24H-CdI2: theory against experiment

Lattice constant c
- experiment: 88.8 Å (diffraction)
- experiment: 82.02 Å (diffraction)
- calculated, r²SCAN+D3(BJ): 82.87 Å

Lattice constant a
- experiment: 4.24 Å (diffraction)
- calculated, r²SCAN+D3(BJ): 4.258 Å

Volume
- experiment: 35.45 Å³/atom (diffraction)
- experiment: 35.47 Å³/atom (diffraction)
- calculated, PBE+D3(BJ): 35.42 Å³/atom
- calculated, r²SCAN+D3(BJ): 36.14 Å³/atom
- calculated, optB88-vdW: 37.57 Å³/atom
- calculated, CHGNet 0.3.0+D3(BJ) (machine-learned potential): 35.77 Å³/atom